Compound & Symmetry & Case & Functional & Remark & Refractive index n & Refractive index anisotropy (Δn) & experiment \\
\hline
Er-211 (BaEr$_2$CuO$_5$) & - & - & BLYP & of the electrons alone, at long wavelengths & 2.49 & 0.547 & - \\
fersmite (CaNb$_2$O$_6$) & - & on the r2SCAN structure & DFT (PBEsol) & on the structure from r²SCAN, of the electrons alone, at long wavelengths & 2.18 & 0.135 & refractive index = 2.1 (fersmite, single crystal, middle principal value) \\
c-BN & - & on the r2SCAN structure & r²SCAN with independent particles and HSE06's gap, at 589 nm & - & 2.06 & 0.000 & refractive index = 2.117 (cubic (zincblende), at 589 nm, 300 K); BN (hexagonal layered (hBN), P63/mmc): size of the birefringence = 0.9 (single crystal, at 250 nm, optically negative, imaging spectroscopic ellipsometry) \\
distorted-rutile NbO$_2$ & I4$_1$/a, no. 88 & - & revPBE & of the electrons alone, at long wavelengths & 3.46 & 0.206 & - \\
TbMnO3 & Pnma & - & DFT (PBEsol) & of the electrons alone, at long wavelengths & 3.18 & 0.569 & - \\
GaSb-I & - & - & DFT (r2SCAN) & of the electrons alone, at long wavelengths & 3.95 & 0.000 & refractive index = 3.8 (at 10600 nm, 298 K) \\
cubic Sc$_2$O$_3$ & Ia$\bar{3}$, no. 206 & - & r²SCAN+D3 & of the electrons alone, at long wavelengths & 2.06 & 0.000 & refractive index = 1.9943 (single crystal, at 589.3 nm, small-prism refractometry) \\
KTaO$_3$ & Pm$\bar{3}$m, no. 221 & on the r2SCAN structure & DFT (PBEsol) & on the structure from r²SCAN, of the electrons alone, at long wavelengths & 2.34 & 0.000 & refractive index = 2.24 (cubic perovskite, single crystal, paraelectric phase) \\
zincochromite (ZnCr$_2$O$_4$) & - & - & HSE06+D3 & of the electrons alone, at long wavelengths & 2.09 & 0.000 & - \\
rhombohedral Bi$_2$Te$_3$ & R$\bar{3}$m, no. 166 & - & DFT (PBE) & of the electrons alone, at long wavelengths & 4.91 & 1.31 & refractive index = 9.2 (single crystal, at 11000 nm, 118 K, infrared) \\
8H hexagonal perovskite LiBa$_4$Ta$_3$O$_{12}$ & - & - & PBE+D3 & of the electrons alone, at long wavelengths & 2.16 & 0.0666 & - \\
natisite-type Li$_2$TiGeO$_5$ & - & - & r²SCAN+D3 & of the electrons alone, at long wavelengths & 1.88 & 0.0758 & - \\
cristobalite-type BPO$_4$ & - & - & BLYP & of the electrons alone, at long wavelengths & 1.60 & 0.00448 & refractive index = 1.597 (high-cristobalite type, at 589 nm, mean index), size of the birefringence = 0.0056 (at 589 nm) \\
antifluorite Mg$_2$Si & - & - & r²SCANh & of the electrons alone, at long wavelengths & 3.48 & 0.000 & refractive index = 3.65 \\
Ba(N3)2 & P21/m & - & PBE+D3 & of the electrons alone, at long wavelengths & 1.75 & 0.331 & - \\
rock-salt CaSe & Fm-3m & - & r²SCAN+rVV10 & of the electrons alone, at long wavelengths & 2.26 & 0.000 & refractive index = 2.274 (B1, at 589 nm) \\
PbF2 & Fm-3m & - & B3LYP & of the electrons alone, at long wavelengths & 1.72 & 0.000 & refractive index = 1.818 (cubic, single crystal, at 400 nm) \\
NaCl-type NaI & - & - & DFT-LDA & of the electrons alone, at long wavelengths & 1.90 & 0.000 & refractive index = 1.73 (long-wavelength limit, n infinity) \\
sapphire (Al$_2$O$_3$) & - & on the r2SCAN structure & r²SCAN with independent particles and HSE06's gap, at long wavelengths & - & 1.71 & 0.0101 & refractive index = 1.76 (corundum, average value), size of the birefringence = 0.008 (corundum, ruby and sapphire varieties) \\
alpha-GeSe & Pnma & on the r2SCAN+rVV10 structure & r²SCAN+rVV10 with independent particles and r²SCAN+rVV10's gap & at long wavelengths & 3.67 & 0.0905 & refractive index = 4.25 (at 589 nm) \\
chalcopyrite CdSiAs2 & I-42d & - & B3LYP & of the electrons alone, at long wavelengths & 3.34 & 0.00381 & - \\
chalcopyrite ZnSnP$_2$ & I$\bar{4}$2d, no. 122 & - & HSE06+D3 & of the electrons alone, at long wavelengths & 3.08 & 0.00946 & - \\
B2 CsCl & - & - & DFT (r2SCAN) & of the electrons alone, at long wavelengths & 1.64 & 0.000 & refractive index = 1.64 (at 589.3 nm) \\
Na$_2$WO$_4$ & Fd$\bar{3}$m, no. 227 & - & HSEsol & of the electrons alone, at long wavelengths & 1.64 & 0.000 & refractive index = 1.679 (powder, at 589 nm, grain immersion) \\